Zn2MgO3 [C2, No. 5], C2 ordering, 56% unlike pairs; PBE; unit-cell parameter a: 10.30 Å; unit-cell parameter b: 4.628 Å; lattice constant c: 6.523 Å; ρ_calc: 4.566 g/cc; average nearest-neighbour interatomic distance: 1.991 Å; interaxial angle β in the conventional cell: 108.1 deg
ReWS3Se, isolated sheet; PBE; unit-cell parameter a: 3.184 Å; unit-cell parameter b: 5.557 Å; average nearest-neighbour interatomic distance: 2.421 Å; thickness excluding van der Waals radii: 3.433 Å; shortest Se–X distance (X in the first shell): 2.517 Å; largest Se–ligand distance in the first coordination shell: 2.548 Å
Gd3CuSi2 [Pnma]; PBE+U; unit-cell parameter a: 11.55 Å; unit-cell parameter b: 4.176 Å; lattice constant c: 11.46 Å
Cr3Hf3C4 [P-3m1], at 5 GPa; PBEsol; unit-cell parameter a: 3.104 Å; lattice constant c: 14.40 Å; ρ_calc: 10.22 g/cc; average nearest-neighbour interatomic distance: 2.084 Å; mean radius of the first coordination shell around the hafnium site: 2.215 Å
Ta2O5 [I4/mmm, No. 139], under an applied pressure of 1.5 GPa; PBE; unit-cell parameter a: 5.286 Å; lattice constant c: 9.562 Å; ρ_calc: 5.493 g/cc; average nearest-neighbour interatomic distance: 1.916 Å; shortest Ta–X distance (X in the first shell): 1.892 Å; largest Ta–ligand distance in the first coordination shell: 1.934 Å [experiment: Ta2O5 (phase not stated) at ambient pressure: density = 8.2 g/cm³ (given as specific gravity)]
FeCo [Imma, No. 74], +1.6% equibiaxial strain in (001); PBEsol; unit-cell parameter a: 2.829 Å; unit-cell parameter b: 4.012 Å; lattice constant c: 7.849 Å; ρ_calc: 8.558 g/cc; average nearest-neighbour interatomic distance: 2.407 Å; shortest Co–X distance (X in the first shell): 2.407 Å [experiment: unstrained FeCo (wairauite, Pm-3m): density = 8.2 g/cm³]
Mn2Fe5 [R-3m]; PBE (remark: doubtful); unit-cell parameter a: 2.447 Å; lattice constant c: 42.02 Å; ρ_calc: 8.895 g/cc; average nearest-neighbour interatomic distance: 2.438 Å; shortest Fe–X distance (X in the first shell): 2.434 Å; largest Fe–ligand distance in the first coordination shell: 2.451 Å
Mo7Ta [C2/m, No. 12], under an applied pressure of 8 GPa; r²SCAN; unit-cell parameter a: 5.450 Å; unit-cell parameter b: 8.882 Å; lattice constant c: 5.435 Å; ρ_calc: 11.42 g/cc; average nearest-neighbour interatomic distance: 2.707 Å; shortest Ta–X distance (X in the first shell): 2.718 Å
Co4NbTa [P-6m2, No. 187], -1% equibiaxial strain in (0001); PBEsol; unit-cell parameter a: 4.650 Å; lattice constant c: 7.714 Å; ρ_calc: 11.72 g/cc; average nearest-neighbour interatomic distance: 2.456 Å; shortest Ta–X distance (X in the first shell): 2.723 Å; largest Ta–ligand distance in the first coordination shell: 2.874 Å
HfGe4SiN8 [C2/m, No. 12], uniaxial [001] strain of -2.25%; PBEsol; unit-cell parameter a: 10.23 Å; unit-cell parameter b: 5.877 Å; lattice constant c: 5.777 Å; ρ_calc: 7.068 g/cc; average nearest-neighbour interatomic distance: 1.921 Å; shortest N–X distance (X in the first shell): 1.853 Å
Fe4N [Pm-3m, No. 221]; PBEsol; unit-cell parameter a: 3.689 Å; ρ_calc: 7.850 g/cc; average nearest-neighbour interatomic distance: 1.997 Å [experiment: a = 3.776 Å (γ', precipitates in nitrided R18 steel surface, X-ray diffraction), density = 7212 kg/m³ (E2_1 cubic)]
ε-SnAg3, +1.2% equibiaxial strain in (001); PBEsol; unit-cell parameter a: 4.826 Å; unit-cell parameter b: 5.991 Å; lattice constant c: 5.076 Å; ρ_calc: 10.01 g/cc; average nearest-neighbour interatomic distance: 2.909 Å; shortest Sn–X distance (X in the first shell): 2.925 Å [experiment: SnAg3 (Pmmn): a = 4.78, b = 5.968, c = 5.184 Å (diffraction, on the paper's own axes); unstrained SnAg3 (Cu3Ti type (oP8), Pmmn): density = 9.93 g/cm³]
GeAs2STe3 [Imm2, No. 44], under an applied pressure of 2 GPa; PBE; unit-cell parameter a: 5.644 Å; unit-cell parameter b: 5.666 Å; lattice constant c: 11.58 Å; ρ_calc: 5.717 g/cc; average nearest-neighbour interatomic distance: 2.570 Å; shortest S–X distance (X in the first shell): 2.341 Å
Ni3PdGeSi3 [Pm, No. 6], under an applied pressure of 8 GPa; PBE; unit-cell parameter a: 5.306 Å; unit-cell parameter b: 3.335 Å; lattice constant c: 5.758 Å; ρ_calc: 7.163 g/cc; average nearest-neighbour interatomic distance: 2.314 Å; shortest Pd–X distance (X in the first shell): 2.353 Å
Li2MnV3O8 [R3m]; PBE; unit-cell parameter a: 5.795 Å; lattice constant c: 14.81 Å; ρ_calc: 4.044 g/cc; average nearest-neighbour interatomic distance: 1.947 Å; shortest Li–X distance (X in the first shell): 1.924 Å; largest Li–ligand distance in the first coordination shell: 2.109 Å
ReSSe [P6_3mc, No. 186], under an applied pressure of 4 GPa; PBE+D3(BJ); unit-cell parameter a: 3.078 Å; lattice constant c: 12.22 Å; ρ_calc: 9.848 g/cc; average nearest-neighbour interatomic distance: 2.428 Å; shortest Se–X distance (X in the first shell): 2.563 Å; largest Se–ligand distance in the first coordination shell: 2.563 Å
Sn2SiGe3 [P3m1]; PBEsol; unit-cell parameter a: 4.188 Å; lattice constant c: 10.29 Å; ρ_calc: 5.136 g/cc; average nearest-neighbour interatomic distance: 2.519 Å; shortest Sn–X distance (X in the first shell): 2.598 Å; largest Sn–ligand distance in the first coordination shell: 2.651 Å
YTaBr2Cl6 [P1]; PBE+D3(BJ); unit-cell parameter a: 6.332 Å; unit-cell parameter b: 6.349 Å; lattice constant c: 7.537 Å; ρ_calc: 3.637 g/cc; average nearest-neighbour interatomic distance: 2.420 Å; shortest Br–X distance (X in the first shell): 2.530 Å
WC [P6_3/mmc, No. 194], under an applied pressure of 10 GPa; PBE; unit-cell parameter a: 2.889 Å; lattice constant c: 5.719 Å; ρ_calc: 15.74 g/cc; average nearest-neighbour interatomic distance: 2.197 Å; average nearest-neighbor distance at the 6-coordinate W site: 2.197 Å [experiment: WC (P-6m2) at ambient pressure: density = 15.63 g/cm³ (given as specific gravity)]
Ta3W2Cr3N4 [P4mm], +1.2% biaxial strain in the (001) plane; PBE; unit-cell parameter a: 3.062 Å; lattice constant c: 14.90 Å; ρ_calc: 13.34 g/cc; average nearest-neighbour interatomic distance: 2.113 Å; shortest Ta–X distance (X in the first shell): 2.189 Å; largest Ta–ligand distance in the first coordination shell: 2.293 Å
TaNaSO2 [P4/mmm, No. 123], +1% equibiaxial strain in (110); LDA; unit-cell parameter a: 3.904 Å; lattice constant c: 4.963 Å; ρ_calc: 5.883 g/cc; average nearest-neighbour interatomic distance: 2.215 Å; shortest Na–X distance (X in the first shell): 2.738 Å; largest Na–ligand distance in the first coordination shell: 2.784 Å
B11 AgTi [P4/nmm, No. 129]; PBEsol; unit-cell parameter a: 2.872 Å; lattice constant c: 8.040 Å; ρ_calc: 7.800 g/cc; average nearest-neighbour interatomic distance: 2.819 Å; shortest Ti–X distance (X in the first shell): 2.766 Å; largest Ti–ligand distance in the first coordination shell: 2.893 Å [experiment: a = 4.11 Å (tP4)]
NbTaAg2O6 [R3, No. 146], +3.6% equibiaxial strain in (0001); PBEsol; unit-cell parameter a: 5.672 Å; lattice constant c: 13.31 Å; ρ_calc: 7.866 g/cc; average nearest-neighbour interatomic distance: 2.043 Å; shortest Ag–X distance (X in the first shell): 2.493 Å; largest Ag–ligand distance in the first coordination shell: 2.502 Å
33R-SiC; LDA; unit-cell parameter a: 3.067 Å; lattice constant c: 82.77 Å; ρ_calc: 3.259 g/cc; average nearest-neighbour interatomic distance: 1.878 Å; shortest interatomic distance involving Si: 1.877 Å [experiment: a = 3.08, c = 83.1 Å (33R); SiC (moissanite (hexagonal), P63mc): density = 3.2 g/cm³]
Co2PCl [P3m1]; PBEsol; unit-cell parameter a: 3.006 Å; lattice constant c: 7.172 Å; ρ_calc: 5.453 g/cc; average nearest-neighbour interatomic distance: 2.177 Å
MoWS3Te [P3m1, No. 156], +2% equibiaxial strain in (0001); PBE+D3(BJ); unit-cell parameter a: 3.295 Å; lattice constant c: 12.43 Å; ρ_calc: 7.155 g/cc; average nearest-neighbour interatomic distance: 2.475 Å; shortest W–X distance (X in the first shell): 2.439 Å; largest W–ligand distance in the first coordination shell: 2.441 Å
ZrHf3N4 [C2/m, No. 12], uniaxial [001] strain of +1%; PBEsol; unit-cell parameter a: 10.55 Å; unit-cell parameter b: 3.178 Å; lattice constant c: 5.576 Å; ρ_calc: 12.33 g/cc; average nearest-neighbour interatomic distance: 2.241 Å; shortest Hf–X distance (X in the first shell): 2.226 Å
FeTl2F4 [P4_122, No. 91]; PBE+U; unit-cell parameter a: 7.653 Å; lattice constant c: 9.652 Å
Ru2SrBaO6 [P4/mmm, No. 123], uniaxial [110] strain of -2%; PBE; unit-cell parameter a: 3.983 Å; lattice constant c: 8.033 Å; ρ_calc: 6.819 g/cc; average nearest-neighbour interatomic distance: 2.150 Å; shortest O–X distance (X in the first shell): 1.984 Å; largest O–ligand distance in the first coordination shell: 2.032 Å
Cu3Au7 [C2, No. 5], +1.5% equibiaxial strain in (100); PBE; unit-cell parameter a: 9.731 Å; unit-cell parameter b: 5.069 Å; lattice constant c: 7.348 Å; ρ_calc: 15.53 g/cc; average nearest-neighbour interatomic distance: 2.758 Å; shortest Cu–X distance (X in the first shell): 2.725 Å
AgYOS [I-4m2, No. 119]; PBE; unit-cell parameter a: 5.222 Å; lattice constant c: 10.76 Å; ρ_calc: 5.541 g/cc; average nearest-neighbour interatomic distance: 2.490 Å; shortest S–X distance (X in the first shell): 2.611 Å; largest S–ligand distance in the first coordination shell: 2.716 Å
CdZnSSe [Pmm2]; PBEsol; unit-cell parameter a: 3.997 Å; unit-cell parameter b: 4.047 Å; lattice constant c: 5.776 Å; ρ_calc: 5.133 g/cc; average nearest-neighbour interatomic distance: 2.417 Å